Calculated properties

- Ga$_{3}$N$_{3}$H$_{2}$, nanosheet: HSE06@PBE calculated bandgap energy 1.8 eV
- Sr$_{2}$TiPbO$_{6}$ (space group I4/m, #87): PBEsol electron band mass 0.38 m_0
- Mn4 Si4 Y1 (space group P42/n): PBE atomic volume 15 Å^3/atom
- Ge2NF (space group Aem2): LDA calculated minimum vertical band gap 0.645 eV
- CoRuSi$_{2}$Ge$_{2}$ (space group R$\bar{3}$m, #166): PBEsol calculated bandgap energy 0.0 eV
- ordered In$_{0.5}$Sc$_{0.25}$Al$_{0.25}$N (space group Cm, #8): LAK electron band mass 0.22 m_0
- baddeleyite TiO$_{2}$: PBEsol total (electronic + ionic) dielectric constant 28 [experiment: TiO2 (rutile, P42/mnm): static permittivity = 173 (single crystal, along the principal crystal axis)]
- cubic BaZrO3 (space group Pm-3m): PBE0@PBE calculated minimum vertical band gap 5.954 eV [experiment: smallest direct gap = 4.86 eV (cubic perovskite, UV-visible transmittance)]
- PbHfO2S (space group P4/mmm), at 12 GPa: PBE atomic volume 16 Å^3/atom
- Re1 S4 V1 (space group P-6m2): PBE D(E) averaged from about 0.2 eV below to about 0.2 eV above E$_{F}$ 0.887 states/eV per atom
- 2H-CuAlO$_{2}$ (space group P6$_{3}$/mmc, #194), under biaxial strain of -1.2% in the (0001) plane: PBEsol+D3(BJ) lowest Γ-point phonon frequency excluding acoustic modes (imaginary reported as negative) 72.42 cm^-1, average ε$_{∞}$ 5.892 [experiment: unstrained CuAlO2 (R-3m): electronic permittivity = 5.1 (single crystal, in the basal plane, fit to refractive-index dispersion from interference fringes)]
- ordered Cd$_{0.25}$Zn$_{0.75}$S$_{0.25}$Se$_{0.75}$ (space group R3m, #160), uniaxially strained by -1% along [1$\bar{1}$00]: SevenNet-l3i5 (machine-learned potential) atomic volume 24 Å^3/atom
- SeS$_{2}$ (space group C2, #5), +2% (010) biaxial strain, out-of-plane dimension fixed: r2SCAN+rVV10 calculated bandgap energy 1.6 eV
- BiGaS$_{3}$, nanosheet: TPSS ionization potential 6.1 eV
- 21R-SiC (space group R3m, #160), uniaxial strain ∥ [0001]: +4.5%, transverse dimensions constant: Tersoff (force field) strain energy per atom 33.55 meV/atom, uniaxial normal stress (compression negative) 22.80 GPa
- WMoSe4, sheet: GFN1-xTB (tight binding) electron band mass 0.58 m_0